With r2SCAN, we obtain for Ni substituting for Pt (site 1 of 3) in La2Pt4Al3Si (P-4m2) (1 in 16) an a-axis lattice constant of 4.334 Å, a c-axis length of 10.16 Å, a ⟨d_NN⟩ (dopant site, 4-fold coordination) of 2.454 Å and a change in cell volume per atom of -0.464 %.
With PBEsol, we obtain for a slab cut parallel to the (001) plane of Ba₄InO (with a thickness of about 9 Å, orientation given in the ordered crystal's own axes) an a-axis lattice constant of 7.488 Å, a lattice constant b of 7.488 Å, an average nearest-neighbor distance of 2.662 Å and an out-of-plane distance between the outermost atoms of 7.219 Å.
With r2SCAN+D3(BJ), we obtain for Cl substituting for Te (site 1 of 4) in ZrSeTe (Cm) (1 in 12) an a-axis lattice constant of 14.77 Å, a lattice constant b of 3.865 Å, a c-axis length of 13.39 Å, a ⟨d_NN⟩ (dopant site, 3-fold coordination) of 2.733 Å and a change in cell volume per atom of -0.925 %.
Calculations on Cl substituting for S (6-fold site) in La3NOS2 (C2/m) (1 in 8) with r2SCAN yield an a-axis lattice constant of 15.87 Å, a lattice constant b of 4.085 Å, a c-axis length of 10.07 Å and a change in cell volume per atom of -0.051 %.
Calculations on an As-for-Si substitution (As_Si) (site 5 of 5) in ordered Sn₀.₂Si₀.₈ (I4̄m2, No. 119) (substituted fraction x = 1/40) with r2SCAN yield an a-axis lattice constant of 4.006 Å, a c-axis length of 28.40 Å, a ⟨d_NN⟩ (dopant site, 4-fold coordination) of 2.474 Å and a change in cell volume per atom of 0.059 %.
With r2SCAN, we obtain for a Si-for-S substitution (Si_S) in CuAu-type CuInS₂ (substituted fraction x = 1/16) an a-axis lattice constant of 3.931 Å, a c-axis length of 5.538 Å, a ⟨d_NN⟩ (dopant site, 4-fold coordination) of 2.440 Å and a change in cell volume per atom of 0.814 %.
With r2SCAN, we obtain for wurtzite MgSe (P6₃mc, No. 186) an a-axis lattice constant of 4.223 Å and a c-axis length of 6.813 Å. Measurements on MgSe (P63mc) find a = 4.145, c = 6.723 Å (hexagonal).
Calculations on RaHN (I4mm, No. 107) with r2SCAN yield an a-axis lattice constant of 4.192 Å and a c-axis length of 6.557 Å.
With r2SCAN, we obtain for SnGe₄C (I4̄m2, No. 119) an a-axis lattice constant of 3.843 Å and a c-axis length of 16.75 Å.
With r2SCAN, we obtain for LaGe₅ (Immm, No. 71) an a-axis lattice constant of 3.986 Å, a lattice constant b of 6.330 Å and a c-axis length of 10.07 Å. When it is measured, a = 4.029, b = 6.307, c = 9.978 Å (single crystal, single-crystal X-ray diffraction, on the paper's own axes).
With r2SCAN, we obtain for Cd₂Zn₂S₃Se (Amm2, No. 38) an a-axis lattice constant of 3.990 Å, a lattice constant b of 8.037 Å and a c-axis length of 11.53 Å.
Calculations on RbK3Cu2As2 (Pm) with r2SCAN yield an a-axis lattice constant of 6.183 Å, a lattice constant b of 5.910 Å and a c-axis length of 6.532 Å.